First-principles data

Compound & Symmetry & System & Theory & Remark & Calculated band-gap energy [eV] & experiment \\
\hline
Cr$_{8}$N (100) surface & #136 & slab thickness = 12.4 Å & HSE12 & - & 0.00 & - \\
AuLiP$_{2}$ & #12 & - & HSE06 & - & 0.78 & - \\
WNb$_{11}$ (001) surface & #71 & slab thickness = 4.9 Å & r²SCAN & - & 0.00 & - \\
SnRuVTi (110) surface & #216 & slab thickness = 4.4 Å & r²SCAN & - & 0.00 & - \\
Zn$_{2}$AgBO$_{4}$ (100) surface & #121 & slab thickness = 11.8 Å & HSE03 & - & 1.87 & - \\
SnPb$_{2}$S$_{3}$ (100) surface & #71 & slab thickness = 4.1 Å & HSE06 & - & 2.24 & - \\
Al$_{2}$GaInScN$_{5}$ & #20 & - & HSE06 & - & 3.46 & - \\
NbBi$_{2}$NaO$_{6}$ (010) surface & #14 & slab thickness = 6.0 Å & r²SCAN & - & 3.34 & - \\
Ir$_{4}$Mn (001) surface & #87 & slab thickness = 7.6 Å & HSE06 & not the ground state & 0.00 & - \\
CuBS2 & P21 & - & HSE06 & - & 2.04 & CuBS2 (I-42d): optical gap 3.61 eV (at an unstated temperature, by diffuse reflectance, on a powder) \\
ScAgSe2 & P212121 & (010) surface, 9.8 Å film & HSE06 & - & 2.34 & - \\
CuRuCaSi$_{2}$ & #119 & - & HSE06 & - & 0.00 & - \\
Ag$_{5}$Au (110) surface & #123 & slab thickness = 6.1 Å & TM & - & 0.00 & - \\
PtU & #63 & - & HSE06 & - & 0.00 & PtU (phase not stated): band gap 0 eV (a metal, no gap) \\
AuSrSbSe$_{3}$ & #11 & - & HISS & - & 0.00 & - \\
Nb$_{2}$HfGe & - & (001) thin film, thickness ≈ 8 Å, indices referred to the ordered cell, Ta substituted for the outermost Nb & HSE06 & - & 0.00 & - \\
Ca4O3F2 & C2/m & (001) surface, 14.3 Å film & HSE06 & - & 5.15 & - \\
Ba3RhC3N3 & P63/m & (0001) surface, 11.5 Å film & HISS & - & 0.20 & - \\
Pd$_{2}$RhFe$_{3}$ & #65 & - & PBEsol+SOC & - & 0.00 & - \\
Hf3ZrBi2P2 & P3m1 & - & HSE06 & - & 0.00 & - \\
Hg$_{2}$Zn$_{2}$BeTe$_{5}$ & #6 & - & r2SCAN-L & - & 0.65 & - \\
PtGe$_{2}$ & - & (110) thin film, ≈11-Å-thick layer & HSE06 & - & 0.00 & - \\
V$_{3}$Ti & #129 & - & HSE06 & - & 0.00 & - \\
Mo$_{8}$W$_{3}$Nb (010) surface & #65 & slab thickness = 14.1 Å & vdW-DF & - & 0.00 & - \\